Formula  Symmetry  System  Theory  Remark  Result  lab value
NiCuAl₂  P4/mmm  +3% uniaxial strain along [001]  PET-OMat-S (machine-learned potential)  -  volume 12.6 Å³ per atom  -
MoIrCuAl₆  I4mm  -  DFT (PBEsol)  -  density of states within about 0.2 eV of the Fermi level 0.405 states/eV per atom  -
ThCN  C2/m  +2% biaxial strain in the (100) plane  DFT (r2SCAN)  -  volume 17.4 Å³ per atom  -
NbZr3O8  Pmm2  -  SevenNet-l3i5 (machine-learned potential)  -  volume 11.6 Å³ per atom  -
ordered InAs₀.₇₅Sb₀.₂₅  P3m1  -  DFT (PBEsol)  doubtful: it includes the strain energy of another functional's geometry  energy of formation -0.14 eV per atom  -
dhcp Al  P63/mmc  at 6 GPa  DFT-LDA  -  lowest optical phonon at the zone centre (negative if imaginary) 100.3 cm⁻¹  -
HfZrO4  Cmmm  -  DFT (r2SCAN)  -  energy relative to the I-4m2 structure 11.20 meV/atom  -
Sc₂YAlO₆  P6̄m2  -  MACE-MPA-0 (machine-learned potential)  -  elastic constant C44 68.08 GPa; Poisson's ratio (Hill average) 0.351; longitudinal speed of sound in a polycrystal 7.223 km/s; transverse speed of sound in a polycrystal 3.462 km/s; elastic Debye temperature 497.4 K  -
SrPbTi2O6  P4/mmm  -1% biaxial strain in the (001) plane  hybrid DFT (HSE06)  -  computed band gap 3.16 eV  Pb0.5Sr0.5TiO3 (alloy): optical gap 3.55 eV (film)
In3ScO6  R3  -  SevenNet-0 (machine-learned potential)  -  shear modulus (Hill average) 56.43 GPa; Young's modulus (Hill average) 151.0 GPa; elastic constant C11 253.6 GPa; elastic constant C12 139.4 GPa; elastic constant C13 109.6 GPa; elastic constant C33 197.1 GPa  -
Sc2SSe2  -  sheet  HSEsol  -  ionization potential 6.97 eV  -
SrCr₂As₂  I4/mmm  -  DFT (r2SCAN)  doubtful: it relaxed to a cell whose proportions differ from the given one's by over 8%  density of states within about 0.2 eV of the Fermi level 0.642 states/eV per atom; largest spin moment on one atom 3.433 μB  ordered moment 1.9 μB (polycrystal, for Cr, 12 K, neutron powder diffraction)
ZrPtSe4  P21/m  -  DFT-LDA  -  volume 22.4 Å³ per atom  -
GeSc₄Te₇  P3̄m1  -1.6% biaxial strain in the (0001) plane  vdW-DF-cx  -  mean electron mass 0.59 electron masses  -
ordered CdS₀.₅Se₀.₅  R3̄m  -  DFT (PBEsol)  -  energy of formation -0.50 eV per atom  -
Ti₂PdNiSi₄  Pm  -  MS2  doubtful: it includes the strain energy of another functional's geometry  energy of formation -0.35 eV per atom  -
GeSb2Te4  I-4m2  -  CHGNet 0.3.0 (machine-learned potential)  -  volume 32.4 Å³ per atom  -
ScGaO₃  R32  R32 order with 12% unlike pairs  DFT (PBEsol)  -  energy of formation -2.77 eV per atom  -
ordered In₀.₅Ga₀.₅AlS₃  Cm  -  hybrid DFT (HSE06)  -  computed band gap 2.09 eV  -
Pb₂FeNbO₆  P4/mmm  -1.6% biaxial strain in the (001) plane  SCAN  -  density of states within about 0.2 eV of the Fermi level 0.143 states/eV per atom; spin polarisation near the Fermi level -68.56 %; largest spin moment on one atom 4.012 μB  unstrained PbFe0.5Nb0.5O3 (alloy, rhombohedral perovskite, R3): ordered moment 2.55 μB (polycrystal, for Fe, 4.2 K, neutron diffraction)
Ge₃Si₂C  Cm  -  DFT (r2SCAN)  doubtful: the cell's symmetry or starting geometry may have kept it from a lower structure  density of states within about 0.4 eV of the Fermi level 0.088 states/eV per atom  -
Ba₅FeAl₈  C2/m  -  DFT (PBE)  -  net moment 0.00 μB per atom  -
ZnSe  -  on the lattice of ZnS  HSE06@PBE  -  computed band gap 2.89 eV  unstrained ZnSe (F-43m): band gap 2.71 eV (direct)
ErFe₂Al₁₀  Cmcm  -  DFT (PBE)  -  volume 15.5 Å³ per atom  -
L12 Ni₃Si  -  -  DFT (PBE)  -  lattice constant a 3.508 Å; density 7.856 g/cm³; mean distance to the nearest neighbour 2.480 Å  a = 3.5 Å (L1_2), density 7.91 g/cm³ (X-ray)
InVNAs  P3m1  -  DFT (r2SCAN)  doubtful  mean Fermi velocity 5.142 10⁵ m/s  -
VRuSi  F4̄3m  -  DFT (PBE)  -  volume 15.5 Å³ per atom  -
Mg₄Zn₃O₇  R3m  +1% biaxial strain in the (0001) plane  rigid-ion Morse (force field)  -  volume 9.4 Å³ per atom  -
LaYAl₂O₆  R32  -  LAK  -  volume 10.7 Å³ per atom  -
FeCoPtNi  Pmm2  +1.6% uniaxial strain along [010]  DFT (PBEsol)  -  lattice constant a 2.598 Å; lattice constant b 3.562 Å; lattice constant c 5.179 Å; density 12.77 g/cm³; mean distance to the nearest neighbour 2.503 Å; shortest distance from Fe to its first shell of neighbours 2.514 Å  -
LiScS₂  P3m1  +1.5% biaxial strain in the (0001) plane, other dimensions held  PBE+D3(BJ)  -  mean distance to the nearest neighbour 2.405 Å; shortest distance from S to its first shell of neighbours 2.311 Å; longest distance from S to its first shell of neighbours 2.807 Å  -
In₃Sn₂  Fmmm  +1.6% biaxial strain in the (001) plane  DFT (PBE)  -  density of states within about 0.2 eV of the Fermi level 0.508 states/eV per atom  -